Ag$_3$Ba$_2$Ge$_5$ (P$\bar{4}$m2), compare: unasked
functional: GGA-PBE
volume per atom (PBE): 23.67 Å^3/atom
formation energy (DFT-PBE): -0.329 eV per atom

CuGe2P2 (I41/amd), compare: mixture
functional: GGA-PBE
volume per atom (PBE): 20.01 Å^3/atom
formation energy (DFT-PBE): -0.050 eV per atom

BaCu2Sn2 (C2/m), compare: mixture
functional: GGA-PBE
volume per atom (PBE): 24.67 Å^3/atom
formation energy (DFT-PBE): -0.354 eV per atom

AlB$_2$Ti$_2$ (P$\bar{6}$m2), compare: mixture
functional: GGA-PBE
volume per atom (PBE): 12.11 Å^3/atom
formation energy (DFT-PBE): -0.793 eV per atom

Bi$_2$Pd (I4/mmm), compare: structure
functional: GGA-PBE
volume per atom (PBE): 25.49 Å^3/atom
formation energy (DFT-PBE): -0.211 eV per atom
expt.: volume = 24.46 Å³/atom (diffraction)

Li3(N3)Br2 (C2/m), compare: mixture
functional: GGA-PBE
volume per atom (PBE): 16.38 Å^3/atom
formation energy (DFT-PBE): -0.816 eV per atom

breithauptite (NiSb) (P6$_3$/mmc), compare: elements
functional: GGA-PBE
volume per atom (PBE): 17.65 Å^3/atom
formation energy (DFT-PBE): -0.259 eV per atom
expt.: volume = 17.28 Å³/atom (diffraction), formation enthalpy = -68 kJ/mol

N$_6$Sr (Fddd), compare: mixture
functional: GGA-PBE
volume per atom (PBE): 15.57 Å^3/atom
formation energy (DFT-PBE): -0.157 eV per atom
expt.: formation enthalpy = 8.8 kJ/mol (298 K)

Cu$_2$Mg$_3$Sn$_3$ (Imm2), compare: mixture
functional: GGA-PBE
volume per atom (PBE): 22.18 Å^3/atom
formation energy (DFT-PBE): -0.111 eV per atom

Be$_2$Zr (P6/mmm), compare: mixture
functional: GGA-PBE
volume per atom (PBE): 13.61 Å^3/atom
formation energy (DFT-PBE): -0.165 eV per atom

CoP2 (Pnnm), compare: structure
functional: GGA-PBE
volume per atom (PBE): 13.11 Å^3/atom
formation energy (DFT-PBE): -0.534 eV per atom

GeIn$_3$Sr (I4mm), compare: mixture
functional: GGA-PBE
volume per atom (PBE): 28.75 Å^3/atom
formation energy (DFT-PBE): -0.240 eV per atom